## InGaSe3 in R3m
r²SCAN results
hole effective mass (harmonic mean over directions): 0.699 m₀

## Al2Te3 in I41md
HSE results
hole effective mass (harmonic mean over directions): 0.435 m₀

## YCu3P2 in P-3m1
SCAN+rVV10 results
theoretical band gap Eg: 0.0 eV

## AgAlO2 in P63/mmc
HSE results
volume: 11 Å3/atom
expt.: volume 11.09 Å³/atom (diffraction)

## cubic TaMo2 in Fd-3m
GGA-PBEsol results
volume: 17 Å3/atom

## CdRu2P in Cmcm
BEEF-vdW results
N(E) within ~0.4 eV of EF: 0.667 states/eV per atom

## trigonal PdNiIn2Bi in P3m1
HSE results
remark: doubtful: it includes the strain energy of another functional's geometry
E_form: -0.3 eV atom⁻¹

## tetragonal BaSrZn2Si2 in P4mm
HSE results
remark: doubtful: it includes the strain energy of another functional's geometry
E_form: -0.4 eV atom⁻¹

## orthorhombic ordered HfTe0.5Se0.5 in Pmc2_1
MACE-MPA-0 (machine-learned potential) results
remark: doubtful: it relaxed to a cell whose proportions differ from the given one's by over 8%
volume: 22 Å3/atom

## tetragonal Ta4FeP in P4/mcc
GGA-PBEsol results
N(E) within ~0.4 eV of EF: 0.847 states/eV per atom

## tetragonal Ti2CuAl2 in I4mm
GAM results
volume: 15 Å3/atom

## D03 Fe3Al
PBEsol+DMFT results
theoretical band gap Eg: 0.0 eV
expt.: band gap 0 eV (metallic, no gap)